{"compound": "rhombohedral MgZnO2", "space_group": "R3m", "system": "under biaxial strain of +0.5% in the (0001) plane", "method": "HSE06@PBE", "calculated Eg [eV]": 3.33, "experimental value": "MgZnO2 (alloy, P63mc): band gap 4.5 eV (film)"}
{"compound": "KBaZrNbO6", "space_group": "F-43m", "system": "+1.6% biaxial strain in the (001) plane, other dimensions held", "method": "HSE06@PBE", "calculated Eg [eV]": 4.12}
{"compound": "trigonal ZrSi5C6", "space_group": "P3m1", "method": "GGA-PBE", "calculated Eg [eV]": 0.98}
{"compound": "Sb2SeTe2", "system": "sheet", "method": "LDA (VWN)", "calculated Eg [eV]": 0.72}
{"compound": "trigonal Ge2SbGaSe5", "space_group": "P3m1", "method": "LDA", "remark": "doubtful: the gap is so narrow that the bands may be crossed or inverted", "calculated Eg [eV]": 0.05}
{"compound": "trigonal Cd2SeTe", "space_group": "P3m1", "system": "at a pressure of 4 GPa", "method": "HSE06@PBE", "calculated Eg [eV]": 1.10}
{"compound": "tetragonal Al3GaTe4", "space_group": "I422", "system": "at a pressure of 3 GPa", "method": "r²SCAN", "calculated Eg [eV]": 0.00}
{"compound": "tetragonal HfTiO4", "space_group": "I-4m2", "system": "under biaxial strain of +1.6% in the (001) plane", "method": "GW (G0W0@PBE)", "calculated Eg [eV]": 3.88, "experimental value": "HfTiO4 (orthorhombic, Pbcn): optical gap 3.42 eV (nanostructure, nanocrystalline sputtered film, allowed indirect transition, optical transmission)"}
{"compound": "CaMgFeH6", "space_group": "F-43m", "system": "-1.5% biaxial strain in the (110) plane", "method": "GW (G0W0@PBE)", "calculated Eg [eV]": 2.65}
{"compound": "tetragonal CaSrHf2O6", "space_group": "P4/mmm", "method": "optB88-vdW", "calculated Eg [eV]": 3.77}
{"compound": "10H-ZnS", "system": "P63mc configuration 1 prior to optimization", "method": "HSE06@PBE", "calculated Eg [eV]": 3.34, "experimental value": "ZnS (phase not stated): band gap 3.68 eV (300 K, direct)"}
{"compound": "orthorhombic Sb2WO6", "space_group": "Aea2", "method": "PBE0@PBE", "calculated Eg [eV]": 2.85, "experimental value": "Sb2WO6 (P-1): band gap 2.42 eV (nanostructure, UV-vis absorption edge of a suspension)"}
{"compound": "wurtzite AlN", "space_group": "P63mc", "system": "+0.8% strain applied along the [0001] axis", "method": "r²SCAN", "calculated Eg [eV]": 4.94, "experimental value": "unstrained AlN (2H, P63mc): band gap 6.2 eV (direct)"}
{"compound": "tetragonal Ba3Zr2S7", "space_group": "I4/mmm", "method": "r²SCAN", "calculated Eg [eV]": 0.82, "experimental value": "Ba3Zr2S7 (P42/mnm): band gap 1.28 eV (single crystal, 295 K, photoluminescence peak)"}
{"compound": "cubic Cs2SeBr6", "space_group": "Fm-3m", "system": "-2.4% strain applied along the [111] axis", "method": "HSE06@PBE", "calculated Eg [eV]": 2.53}
{"compound": "Al3As2Sb", "space_group": "I-4m2", "system": "I-4m2 order", "method": "PBE0@PBE", "calculated Eg [eV]": 2.38}
{"compound": "MgZnIn4O8", "space_group": "F-43m", "system": "at 3 GPa", "method": "GGA-PBE", "calculated Eg [eV]": 1.62}
{"compound": "rhombohedral Sb2Te3", "space_group": "R-3m", "system": "at a pressure of 4.5 GPa", "method": "LDA", "calculated Eg [eV]": 0.00, "experimental value": "Sb2Te3 (layered quintuple-layer structure, R-3m) at ambient pressure: band gap 0.2 eV (scanning tunneling spectroscopy)"}
{"compound": "WSeTe", "system": "nanosheet, uniaxial Δa/a0 = +1%, with a the shortest lattice vector", "method": "HSE06@PBE", "calculated Eg [eV]": 1.83}
{"compound": "LiNbS3", "space_group": "R-3c", "method": "r²SCAN", "calculated Eg [eV]": 0.00}
{"compound": "hexagonal ZnTe", "space_group": "P6422", "method": "GGA-PBE", "calculated Eg [eV]": 0.53, "experimental value": "ZnTe (F-43m): band gap 2.26 eV (298 K)"}
{"compound": "trigonal Mg2ZnO3", "space_group": "P-3m1", "system": "-3.6% uniaxial deformation along [0001], cell otherwise fixed", "method": "r²SCAN", "calculated Eg [eV]": 4.22}
{"compound": "monoclinic Ta4Ti3C7", "space_group": "Cm", "system": "under biaxial strain of -3% in the (001) plane", "method": "GGA-PBE", "calculated Eg [eV]": 0.00}
{"compound": "tetragonal KLaTi2O6", "space_group": "P4/mmm", "system": "same cell size and shape as KLaHf2O6", "method": "GGA-PBE", "calculated Eg [eV]": 1.50}